orthorhombic ordered Mg₀.₅Zn₀.₅O (Pmm2), Pmm2 order | r²SCAN | calculated band gap E_g 2.06 eV [lab value: Mg0.5Zn0.5O (alloy, P63mc): band gap = 4.5 eV (film)]
tetragonal Os₂Si₂Th (I4/mmm), +3% uniaxial strain along [001], other dimensions held | r²SCAN | min. optical phonon freq. at Γ (imag. as negative) 89.52 cm⁻¹
cubic Laves phase HfW₂ | r²SCAN | mean atomic volume 18.2 Å3/atom [lab value: volume = 18.28 Å³/atom (diffraction)]
CoSe (P63/mmc), -3.6% uniaxial strain along [0001] | LDA | average DOS within approximately ±0.2 eV of the Fermi level 0.904 states/eV per atom | strain-induced change in total energy 12.21 meV/atom | uniaxial stress (+ tensile, − compressive) -8.063 GPa